Compound  Space group  System  measured  Functional  Result
BaCaSbAs  P2$_1$2$_1$2$_1$  -  -  DFT-r2SCAN  density 4.48 g/cm^3; E$_{compound}$ − E$_{competing}$ phases 75 meV per atom; cohesive energy 3.57 eV per atom
CsNa$_2$Pb$_2$Cl$_7$  I4/mmm  -  -  HSE06, on PBEsol's cells  HSE06 band gap volume deformation potential 2.27 eV; pressure coefficient of the HSE06 band gap -118.1 meV per GPa
CaMnSi  P4/nmm  -  volume = 20.81 Å³/atom (diffraction)  DFT-r2SCAN  average volume per atom 20.7 A^3/atom
MnScO3  R3  -  -  r2SCAN+U  average volume per atom 10.9 A^3/atom
Na$_4$Al$_2$Si$_4$O$_{13}$  I$\bar{4}$2m  -  -  DFT-r2SCAN  ΔE$_f$ -2.78 eV per atom
Mg$_3$Pd$_4$Pt$_2$Cu$_3$  P$\bar{4}$m2  -  -  DFT-r2SCAN  net magnetization 0.00 μB per atom
lonsdaleite (C)  P6$_3$/mmc  -  volume = 5.56 Å³/atom (diffraction)  r2SCANh  average volume per atom 5.6 A^3/atom
KNiFeF$_6$  P4mm  -  -  r2SCAN+U  net magnetization 0.00 μB per atom
Cs2TiTeO6  Fm-3m  -  -  DFT-r2SCAN  ΔE$_f$ -1.72 eV per atom
Rb$_4$HgAs$_2$  R$\bar{3}$m  -  -  r2SCAN+rVV10  net magnetization 0.00 μB per atom
NiZrCl$_6$  R$\bar{3}$  -  -  r2SCAN+U  net magnetization 0.00 μB per atom
ReTeS  F$\bar{4}$3m  -  -  DFT-r2SCAN  density 8.83 g/cm^3; cohesive energy 4.70 eV per atom
Rb2AgTaSe4  C2  -  -  DFT-r2SCAN  net magnetization 0.00 μB per atom
Li$_2$CuN  Pbcm  -  -  DFT-r2SCAN  high-frequency dielectric constant ε$_∞$ (r2SCAN) 9.13
CoCrVO5  C2/c  -  -  PBE+U  calculated electronic band gap 1.45 eV
CuMnTe$_2$  I$\bar{4}$2d  -  -  DFT-r2SCAN  average volume per atom 27.7 A^3/atom
laurionite-type Pb(OH)I  -  -  -  DFT-HSE06  calculated minimum direct band gap 3.81 eV
Cs$_2$Sr(O$_2$)$_2$  Fddd  -  -  DFT-r2SCAN  average volume per atom 22.8 A^3/atom
CuCrVO$_5$  C2/c  -  -  DFT-r2SCAN  maximum magnetic moment on an individual atom 2.31 μB; magnetization 0.00 T; energy change from FM to the most stable non-FM ordering -1 meV per magnetic atom
Ra2MgTeO6  R-3m  -  -  DFT-r2SCAN  density 7.91 g/cm^3; E$_{compound}$ − E$_{competing}$ phases -68 meV per atom; cohesive energy 4.83 eV per atom
filled skutterudite CeFe4P12  Im-3, no. 204  compare: mixture  -  RPBE  V$_{RPBE}$ 14.13 A^3/atom; RPBE enthalpy of formation ΔH$_f$ at 0 K -0.593 eV per atom
Ba2NiRuO6  Fm-3m  double counting: following, kelvin: 600  -  PBEsol+DMFT at 600 K  share of the density of states projected onto magnetic ions at the poorer edge of that gap 0.0 %
OH$_2$I$_3$Cl  P2$_1$  -  -  r2SCAN+D4  ΔE$_f$ -0.48 eV per atom
CsSnF5  P4/mmm  -  -  G₀W₀@r2SCAN (with r2SCAN's spin-orbit coupling added)  calculated E$_g$^dir (G0W0+SOC) 9.70 eV; calculated G0W0+SOC direct–fundamental gap difference 0.00 eV